First-principles data

Sc2GeBr2 (R-3m, rhombohedral) was studied in r²SCAN+rVV10, where its formation energy from the elements equals -1.53 eV atom⁻¹.
Within r²SCAN, ErBe13 (Fm-3c) (remark: metallic, and in good metals electrons carry most of the heat) is found to have a carrier thermal conductivity at 300 K according to the Wiedemann–Franz law of 53 W m-1 K-1, a B/G of 0.87, a longitudinal speed of sound of 8.99 km/s, a transverse sound velocity of 6.07 km/s, a mean sound speed of 6.62 km/s, a TD of 936 K and a κL,min of 2.7 W m-1 K-1.
Within r²SCAN, Mg4In5Ga (P4/mmm, tetragonal) is found to have a small-sphere absorption in water over the 400–700 nm range of 4.9 μm²/μm³ and a small-sphere absorption in water over the 700–1350 nm range of 1.6 μm²/μm³.
In experiments on Mg(ClO3)2(H2O)6 (phase not stated), the density is 1.8 g/cm³ (298 K). Within r²SCAN+rVV10, Mg(ClO3)2·6H2O (P21/c, monoclinic) is found to have an E above hull of 43 meV/atom, a cohesive energy of 3.43 eV atom⁻¹ and a ρ of 1.85 g/cm3.
Ti3CuC (Pm-3m) was studied in r²SCAN, where its avg. Bader charge (Ti) equals 1.37 e, its avg. Bader charge (Cu) equals -1.75 e and its avg. Bader charge (C) equals -2.37 e.
Experimentally, PuO2 (Fm-3m) has a band gap of 2.8 eV (film, 295 K, optical absorption). plutonium dioxide (Fm-3m, cubic) was studied in HSE06, where its theoretical energy band gap equals 3.01 eV.
Within r²SCAN, CaIrGe3 (I4mm) is found to have an electron occupation of the 5d subshell per iridium atom of 8.2, an occupied Ir 5d band center relative to the Fermi level of -3.22 eV, an electron occupation of the 4s subshell per germanium atom of 1.5, an occupied Ge 4s band center relative to the Fermi level of -8.56 eV, an electron occupation of the 4p subshell per germanium atom of 2.8 and an occupied Ge 4p band center relative to the Fermi level of -3.56 eV.
Ba6RhIr (C2/m) was studied in r²SCAN+rVV10, where its average QTAIM atomic volume of Ba equals 48.0 Å3, its average QTAIM atomic volume of Rh equals 42.7 Å3 and its average QTAIM atomic volume of Ir equals 43.9 Å3.
Within r²SCAN, CsAg2VO4 (I-42m, tetragonal) is found to have an average volume per atom of 16.7 Å3/atom.
Within r²SCAN, SrSi23 (Pm-3n) is found to have an orbital-resolved DOS at EF for Sr 4d (eV⁻¹ per Sr atom) of 0.34 and an orbital-resolved DOS at EF for Si 3p (eV⁻¹ per Si atom) of 0.18.
Within r²SCAN+U+rVV10, CsFe2PdCl8 (C2/m, monoclinic) is found to have a theoretical energy band gap of 0.92 eV.
UCoB4 (Pbam) was studied in r²SCAN, where its modulus of the U atomic spin moment with SO coupling equals 1.31 μB and its modulus of the Co atomic spin moment with SO coupling equals 1.31 μB.
HgCdS2 (Pnma, orthorhombic) was studied in HSE06, where its theoretical energy band gap equals 0.90 eV.
MgNpBr6 (C2/m, monoclinic) was studied in r²SCAN+rVV10, where its nearest-neighbour bond length d(Mg–Br) equals 2.66 angstrom and its nearest-neighbour bond length d(Np–Br) equals 2.73 angstrom.
Zr4NbGa3 (I4/mcm, tetragonal) was studied in r²SCAN, where its average volume per atom equals 19.3 Å3/atom.
Within r²SCAN+U, LiWF6 (P-1, triclinic) is found to have a rate of change of the band gap with pressure of -36.7 meV/GPa, a theoretical band-gap deformation potential dE_g/d ln V of 0.51 eV, a theoretical volume deformation potential of the minimum direct band gap of -0.03 eV, a d(log moment)/d(log volume) of 0.01 and a bulk modulus B of 13.8 GPa.
MgRhCuIn (F-43m, cubic) was studied in r²SCAN, where its average QTAIM atomic volume of Mg equals 5.5 Å3, its average QTAIM atomic volume of Rh equals 23.1 Å3, its average QTAIM atomic volume of Cu equals 16.2 Å3 and its average QTAIM atomic volume of In equals 17.9 Å3.
Y2Te2Se (Ibam, orthorhombic) was studied in r²SCAN+rVV10, where its avg. Bader charge (Y) equals 1.90 e, its avg. Bader charge (Te) equals -1.26 e and its avg. Bader charge (Se) equals -1.26 e.
Within HSE06, La5PTe5 (C2/m) is found to have a theoretical energy band gap of 0.00 eV.
bismuth phosphate (I41/amd, tetragonal) was studied in r²SCAN shifted to the HSE06 gap+SOC, where its zero-frequency electronic refractive index equals 2.00, its clamped-ion dielectric permittivity ε(∞) equals 3.99, its optical constant n at 589 nm equals 2.05, its birefringence Δn at long wavelengths equals 0.119, its birefringence at a wavelength of 589 nm equals 0.125 and its Abbe number equals 28.
RbPb2BiCl8 (P2/m, monoclinic) was studied in r²SCAN+rVV10, where its zz component of the Bi electric-field-gradient tensor in its principal axis system equals 6.00 ×10²¹ V/m², its asymmetry parameter η of the Bi EFG tensor equals 0.13, its magnitude of e²qQ/h at the Bi site equals 61.3 MHz and its position of the highest-frequency peak in the bismuth NQR spectrum equals 10.2 MHz.
Within r²SCAN, K8Na3Tl13 (R-3m, rhombohedral) is found to have an avg. Bader charge (K) of 0.71 e, an avg. Bader charge (Na) of 0.76 e and an avg. Bader charge (Tl) of -0.61 e.
Within r²SCAN+SOC, C14H10IN (Cc, monoclinic) is found to have a hole-band spin splitting of 3 meV and a spin splitting of the conduction band of 4 meV.
rock-salt radium sulfide was studied in r²SCAN+rVV10, where its theoretical Eg^dir (with SOC) equals 2.50 eV.